When an O atom (bonded to 3 Ga; 3.80 Å from the defect) at interstitial H (charge -1; as a hydroxyl; nearest metals Ga at 2.4 Å, Ga at 2.5 Å, Ga at 2.5 Å, Ga at 2.6 Å and Ga at 2.9 Å) in amorphous Ga2O3 is calculated with HSE06 on r2SCAN geometries (remark: such values missed their lab check; a learned potential made the glass; metals trap two of the electrons, and in HSE06 such forms are almost never as stable as charge +1), the ¹⁷O quadrupolar coupling constant C_Q is 5.58 MHz.

When the reaction HfCp2Me2 → Hf(C5H5)2Me* + Me* (HfCp2Me2 = bis(cyclopentadienyl)dimethylhafnium) at a full inhibitor layer of ethanol (bound by EtOH → C2H5O* + ½ H2; 6.7 per nm²), less one molecule per cell, on clean W(110) surface (surface cell area 1.48 nm²) is calculated with r2SCAN+rVV10 (remark: not checked against measurements; an unconfirmed saddle; the reference layer relaxed to a lower form), the transition-state energy referenced to the reactants at infinite separation is 1.73 eV, the ETS − EIS, with the adsorbed state as initial state (IS) is 2.43 eV and the change in transition-state energy on inhibition, inhibited minus uninhibited, most favourable site on each surface is 4.14 eV.

We ran ωB97M-V/SMD//B3LYP-D4 on the fourth intermediate in the aqueous cleavage of the Si-N bond of Si(NHSiH3)(NH2)2-NHSiH3 (a cluster model of silicon nitride) by HF with H3O⁺ (3 further explicit waters, etchant at 1 mol/L, its parts already together, associative path; at this point: adduct) and found that its Wiberg bond order between the central Si and the leaving N is 0.44, its IAO atomic charge at the Si centre is 1.77 e and its partial charge on the leaving nitrogen from intrinsic atomic orbital analysis is -0.93 e.

When wurtzite-type Al0.67Sc0.33N with gallium substituted on 16.7% of the cation sites ((0001) film under -3% biaxial strain, one quasirandom Al24Sc16Ga8N48 supercell, lowest of the unconstrained polarization-reversal paths found, 48 f.u. reversed) is calculated with HSE06 on r2SCAN+rVV10 geometries, the theoretical E_gap (at the transition state) is 4.3 eV.

When Si2H4 → Si2H3 + H (gas phase) (parent molecule: disilene) is calculated with PBE0-D3(BJ)//ωB97X-D3(BJ) (remark: not checked against measurements), the D_0 is 3.23 eV.

We ran scalar-relativistic r2SCAN on the Ba + Ir system (two neutral atoms in free space) (lowest state found, head-on (180° c.m. scattering), c.m. energies) (remark: not checked against measurements; lacks spin-orbit coupling, which matters here) and found that its minimum approach distance at an energy of 1 eV is 1.824 Å, its minimum approach distance at an energy of 3 eV is 1.770 Å, its minimum approach distance at an energy of 10 eV is 1.654 Å, its minimum approach distance at an energy of 30 eV is 1.484 Å and its minimum approach distance at an energy of 100 eV is 1.249 Å.

When a vacuum-separated Hf0.5Zr0.5O2 (011) slab containing 6 cation planes and constructed from the non-centrosymmetric orthorhombic structure (space group Pca2_1) (spontaneous polarization along c, Hf/Zr/Hf/Zr plane sequence, bare slab) is calculated with r2SCAN+rVV10 (remark: not checked against measurements; it may have no barrier to the lower form; only metastable), the bulk-normalized polar displacement at the slab center (component along the bulk polarization) is 57 %, the in-plane polar displacement of cations relative to anions at the film centre (magnitude) is 0.187 Å and the mid-slab polar offset of cations from anions in the direction of the positive surface is 0.044 Å.

When Co/Si-terminated CoSi(100) with adsorbed Co(PF3)4 is calculated with rev-vdW-DF2 (remark: this method missed its lab check; some starts fell apart, so it may be short-lived), the formation energy relative to Co(s), HF(g), PH3(g) and H2(g) is -8.29 eV.

When the (C_Si + H_i) complex in β-silicon nitride (space group P63/m) (C1-symmetric defect with net charge -3) is calculated with HSE06 at r2SCAN's lattice (remark: further local modes may be missing), the C-H bond distance at the defect site is 1.070 Å.

When CC(O)CO adsorbed on Mo(111) is calculated with rev-vdW-DF2, the shortest C–Mo bond length between adsorbate and surface is 2.05 Å, the shortest O–Mo bond length between adsorbate and surface is 2.12 Å, the maximum C-C bond length within the adsorbate is 1.45 Å and the longest intra-adsorbate C-O bond length is 1.38 Å.

We ran DD-PBE0 on HSE06 geometries on the (V_Ga + V_P) complex in zincblende gallium phosphide (charge -3, spin 1/2, about Cs symmetry, nucleus: Ga with 3 P at 2.39 to 2.41 Å, with the most spin) and found that its integrated spin magnetization in the atom's Voronoi volume is 0.387 electrons.

We ran transition-state theory on optB88-vdW//r2SCAN+rVV10 on HCOOH adsorbed on amorphous SiO2 surface bearing 4.1 OH groups per nm² (surface cell area 1.45 nm²) (remark: not checked against measurements; one patch of a glass that a learned potential made; the slab has a lower form) and found that its Arrhenius activation energy Ea,des for desorption of the intact molecule, T = 250 °C is 0.83 eV, its log10 k_des (k_des in s⁻¹) for desorption of the intact molecule at 150 °C is 7.4, its log10 k_des (k_des in s⁻¹) for desorption of the intact molecule at 250 °C is 9.3, its log10 k_des (k_des in s⁻¹) for desorption of the intact molecule at 350 °C is 10.6 and its log10 k_des (k_des in s⁻¹) for desorption of the intact molecule at 450 °C is 11.5.

We ran PBEsol on epsilon-Cu3Sn (space group Pmmn) (cell chosen so that a < b) and found that its a is 4.2585 Å, its unit-cell parameter b is 5.4342 Å and its unit-cell edge length c is 4.7771 Å. As measured, Cu3Sn (Pmmn) has a = 4.32, b = 5.49, c = 4.74 Å (diffraction, on the paper's own axes).

When Ru substituting for Si at the (011) twin boundary in C54 TiSi2 (0.88 solute atoms per nm², with a the shortest axis and c the longest) is calculated with r2SCAN, the minimum Ru-Si internuclear distance is 2.38 Å, the minimum Ru-Ti internuclear distance is 2.53 Å, the q_Bader(Ru solute) is -1.01 e and the additional expansion perpendicular to the boundary plane vs. the clean boundary is 0.01 Å.

When the gas-phase reaction Pd(hfac)2 + H2 → PdH(hfac) + Hhfac (hfac: hexafluoroacetylacetonato) is calculated with r2SCAN-D4//ωB97M-V (remark: not checked against measurements; the saddle lies below the separated products; oxidative addition wasn't searched), the enthalpy of activation at 298 K (one step, relative to separated reactants) is 89.5 kJ/mol.

We ran HSE06 on r2SCAN+rVV10 geometries on tetragonal (P42/nmc) ZrO2 co-doped with La on 3.12% and Ga on 3.12% of the cation sites, with compensating vacancies on 1.56% of the O sites (no applied stress, one SQS realization with cell contents Zr30LaGaO63) (remark: the same calculation in r2SCAN+rVV10 missed its lab check) and found that its total energy relative to the ferroelectric orthorhombic phase (Pca21) is -11.1 meV per formula unit.

When interstitial-type H defect near the boundary of non-crystalline Al2O3 on non-crystalline SiO2 (distance to interface 2 = 2.5 Å, in a-Al2O3, CN(O) = 1 at q = +1, CN(Al) = 2 at q = -1, EF - E_VBM(a-Al2O3) = 0, μ referenced to H2 molecules) is calculated with r2SCAN (remark: one site in one model; not checked against measurements), the E^f (q = 0) is 2.38 eV and the E^f (q = -1) is 3.63 eV.

We ran r2SCAN on H bound to the Si vacancy in vanadium disilicide (space group P6222) (H coordination: 2 V + 1 Si) and found that its shortest hydrogen-vanadium distance is 1.84 Å, its shortest hydrogen-silicon distance is 1.94 Å and its H–vacancy distance (vacancy on the nearest ideal Si site) is 1.06 Å.

When a Ga atom (with a share of the trapped electrons; neighbours O at 1.90, 1.90 and 1.93 Å; nearest metal Ga at 2.44 Å; 1.62 Å from the defect) at an O vacancy (charge 0; the missing O was bonded to 2 Ga and 1 Zn; nearest metals Ga at 1.5 Å, Ga at 1.6 Å, Zn at 1.9 Å, Zn at 3.1 Å and Ga at 3.7 Å) in low-density a-InGaZnO4 (ρ = 5.24 g/cm³) is calculated with r2SCAN (remark: such values missed their lab check; a learned potential made the glass; the sign means little, as η is near 1), the C_Q (e²qQ/h) of ⁷¹Ga is 10.3 MHz and the quadrupole asymmetry parameter η is 0.97.

When bis(ethylcyclopentadienyl)ruthenium adsorbed on amorphous WO3 with 4.1 OH per nm² (a model of tungsten's native oxide) (1.46 nm² cell) is calculated with transition-state theory on r2SCAN+rVV10 (remark: not checked against measurements; one patch of a glass that a learned potential made), the Arrhenius activation energy Ea,des for desorption of the intact molecule, T = 250 °C is 1.04 eV, the log10 of the prefactor of molecular desorption in s⁻¹ at 250 °C is 17.8, the log10 k_des (k_des in s⁻¹) for desorption of the intact molecule at 150 °C is 5.5, the log10 k_des (k_des in s⁻¹) for desorption of the intact molecule at 250 °C is 7.8, the log10 k_des (k_des in s⁻¹) for desorption of the intact molecule at 350 °C is 9.4 and the log10 k_des (k_des in s⁻¹) for desorption of the intact molecule at 450 °C is 10.6.

When interstitial O at the coincidence interface of C54 TiSi2(001) with Si-terminated 3C-SiC(111) (most stable site, one solute atom per 0.59 nm², matched at 3:7 surface cells, rotated by 10.7°, SiC strained by 1.6% and 1%, with a the shortest axis and c the longest) is calculated with r2SCAN (remark: an idealized interface, with no sites tried inside the SiC), the nearest Si neighbor distance of the O solute is 1.66 Å, the nearest Ti neighbor distance of the O solute is 2.09 Å, the Bader charge of solute O is -1.71 e and the Voronoi cell volume of the O solute is 11.1 Å3.

When gaseous [Cu(triaz)]2 (triaz: 1,3-diisopropyltriazenido) is calculated with ωB97M-V//PBE0-D3(BJ), the ground-state spin multiplicity is 1.

When m-ZrO2 (P21/c) with 12.5 cat.% Ce clustered on adjacent cation sites (no applied stress or strain, modeled with a Zr28Ce4O64 cell) is calculated with PBEsol (remark: not checked against measurements), the average high-frequency dielectric constant ε∞ is 5.56.

We ran r2SCAN+rVV10 on the band of the Hf-Cl stretch of Cl bonded to Hf (mixed with the motion of the slab's own bonds; the lower in wavenumber of 2 such; one mode per cell) at the reacting site after the step N-H* + HfCl4 → N-HfCl3* + HCl on (2×1)-reconstructed Si(100) surface with each dimer capped by one NH2 and one H and all NH2 on the same side of the row (1.2 nm² surface cell) (remark: the product may have lower forms; less sure, as it couples to atoms that were held) and found that its harmonic frequency ω is 307 1/cm and its harmonic wavenumber ν̃ of the deuterated analogue (D instead of H) is 301 1/cm.